{"compound": "kesterite-type ZnCu2GeTe4", "system": "Br(i)", "method": "the study of a defect (r2SCAN, against HSE06's band edges)", "defect formation enthalpy at mid-gap EF under the growth conditions most favourable to the defect [eV]": 2.95, "interstitial E_f at EF = Eg/2 (elemental chemical potential) [eV]": 1.87}
{"compound": "ZnCdSe2", "space_group": "I-42d", "method": "HSE06 hybrid DFT", "theoretical bandgap energy [eV]": 1.90, "lab value": "ZnCdSe2 (alloy, F-43m): band gap 2.1 eV (experimental value quoted from Adachi's 2009 compilation)"}
{"compound": "Bi2Si3O9", "space_group": "P63/m", "method": "HSE06 hybrid DFT", "theoretical direct band gap [eV]": 5.09}
{"compound": "PdFe3", "space_group": "Fm-3m", "system": "H(i)", "method": "r2SCAN meta-GGA", "binding energy of an extra hydrogen atom to the host lattice [eV]": -0.45, "change in cell volume induced by one extra hydrogen atom [Å^3]": 3.1, "change in total magnetization of the cell upon insertion of one H atom [μ_B]": -0.47, "decrease in total magnetic moment on adding one H atom [μ_B]": 0.47}